First-principles data

crystal	symmetry	case	theory	remark	result	measured
Ra2AcBiO6	C2/m	-	Slack's formula on r2SCAN's elastic constants	-	κ$_{L}$ (Slack, 300 K) 2.1 W m-1 K-1	-
rhombohedral lithium rhenate(VII)	R$\bar{3}$	-	r2SCAN+rVV10	-	ΔH$_{f}$ -2.0 eV atom⁻¹	LiReO4 (phase not stated): formation enthalpy = -253.4 kcal/mol, or -1.831 eV/atom (298 K)
FeF2	C2/m	-	r2SCAN+U	-	D$_{calc}$ 4.29 g/cm3; E$_{hull}$ (compound itself excluded from the hull) 48 meV atom⁻¹	FeF2 (rutile, P42/mnm): density = 4.28 g/cm³
rhombohedral zinc manganese oxide Zn$_{2}$Mn$_{3}$O$_{8}$	R$\bar{3}$m	-	r2SCAN+U	the magnetic order is undecided	highest magnetic moment on any atom 2.61 μB; magnetization 0.00 T; energy of the lowest non-ferromagnetic order relative to the ferromagnetic state 0.0 meV per magnetic atom	-
monoclinic barium copper cadmium sulfide Ba$_{2}$Cu$_{2}$Cd$_{2}$S$_{5}$	C2/m	-	DFT-HSE06	-	calculated energy gap 2.2 eV	band gap = 2.21 eV (UV-vis diffuse reflectance)
monoclinic ordered Cs$_{0.5}$K$_{0.5}$PS$_{3}$	C2	-	r2SCAN+rVV10	-	cell volume per atom 27 Å³ per atom	-
hexagonal Zr$_{5}$Sb$_{3}$P	P6$_{3}$/mcm	-	DFT-r2SCAN	-	total magnetic moment per atom 0.0 μB per atom	-
B2 MgTl	Pm-3m	-	DFT-r2SCAN	-	compression modulus 41 GPa	-
NaNbTeO6	R3	-	DFT-r2SCAN	-	ΔH$_{f}$ -2.0 eV atom⁻¹	-
orthorhombic IrTe$_{2}$I	Pca2$_{1}$	-	r2SCAN+D4	-	calculated energy gap 1.0 eV	-
monoclinic bismuth iron oxide	P2/c	-	DFT-r2SCAN	-	D$_{calc}$ 6.40 g/cm3; E$_{hull}$ (compound itself excluded from the hull) 34 meV atom⁻¹; cohesion energy 4.55 eV atom⁻¹	BiFeO3 (R3c): density = 8.37 g/cm³
monoclinic AlF$_{3}$·3H$_{2}$O	Pc	-	r2SCAN+rVV10	-	cell volume per atom 8 Å³ per atom	-
HoPd2Ge	Pnma	-	DFT-PBE	4f moments left out	total magnetic moment per atom 0.0 μB per atom	-
monoclinic iron scandium oxide FeSc$_{3}$O$_{6}$	Cm	-	DFT-r2SCAN	-	highest magnetic moment on any atom 3.64 μB; magnetization 0.00 T; energy of the lowest non-ferromagnetic order relative to the ferromagnetic state -161 meV per magnetic atom	-
monoclinic Cu$_{2}$Cs$_{10}$Te$_{2}$Se$_{5}$	Cm	-	DFT-PBE	-	calculated energy gap 1.6 eV	-
tetragonal intermetallic Ta$_{2}$WAu$_{2}$	I4/mmm	no spin	DFT-r2SCAN	-	D$_{calc}$ 18.29 g/cm3; cohesion energy 6.30 eV atom⁻¹; total density of states (TDOS) at E$_{F}$ 0.45 per eV per atom	-
Lu4Cd3O9	C2/m	-	DFT-r2SCAN	-	D$_{calc}$ 9.27 g/cm3; E$_{hull}$ (compound itself excluded from the hull) 93 meV atom⁻¹; cohesion energy 5.67 eV atom⁻¹	-
tetragonal thallium copper bromide TlCu$_{4}$Br$_{5}$	I$\bar{4}$	-	r2SCAN+rVV10	-	D$_{calc}$ 5.64 g/cm3; cohesion energy 3.02 eV atom⁻¹	-
tetragonal strontium copper fluoride SrCuF$_{4}$	I4/mcm	-	DFT-r2SCAN	-	F p-orbital contribution to the top of the valence band 31 %	-
rhombohedral rubidium silver palladium fluoride RbAgPd$_{2}$F$_{6}$	R32	-	DFT-r2SCAN	-	highest magnetic moment on any atom 1.25 μB; magnetization 0.00 T; energy of the lowest non-ferromagnetic order relative to the ferromagnetic state -278 meV per magnetic atom	-
orthorhombic yttrium orthoscandate	Pnma	-	r2SCANh	-	calculated smallest direct band-gap energy E$_{g}$,dir 6.04 eV; D$_{calc}$ 4.96 g/cm3	density = 4.931 g/cm³ (perovskite, from unit-cell volume)
tetragonal ytterbium chromium arsenide YbCrAs	P4/nmm	-	r2SCAN linear response, mean field	-	molecular-field Néel point from a linear-response calculation 1779 K	-
LiCuRe2O8	F-43m	-	DFT-r2SCAN	-	ΔH$_{f}$ -1.7 eV atom⁻¹	-
Li4BeAs2	R3m	-	DFT-r2SCAN	-	cell volume per atom 14 Å³ per atom	-
Li5CSe2	C2/m	-	DFT-PBEsol	-	ΔH$_{f}$ -0.9 eV atom⁻¹	-
RbLuHfO4	Pmc21	-	HSEsol	-	cell volume per atom 14 Å³ per atom	-
orthorhombic rubidium potassium sulfide RbKS	Pnma	-	r2SCAN+rVV10	-	cell volume per atom 32 Å³ per atom	-
trigonal Cu$_{6}$SI$_{4}$	P3m1	-	r2SCAN+D3	-	cell volume per atom 23 Å³ per atom	-
MoSbSe2	P3m1	-	r2SCAN+rVV10	the crystal is unstable	energy cost of selenium loss to the elemental solid 0.59 eV per Se atom	-
orthorhombic BC$_{2}$N	Pmm2	-	DD-r2SCANH	-	calculated energy gap 3.2 eV	BC2N (phase not stated): band gap = 2.0 eV
MnGeCl4	Fdd2	-	r2SCAN+U	-	highest magnetic moment on any atom 4.50 μB; magnetization 0.00 T; energy of the lowest non-ferromagnetic order relative to the ferromagnetic state -15 meV per magnetic atom	-
rhombohedral tantalum carbosulfide	R$\bar{3}$m	-	HSE06+D3	-	calculated energy gap 0.0 eV	-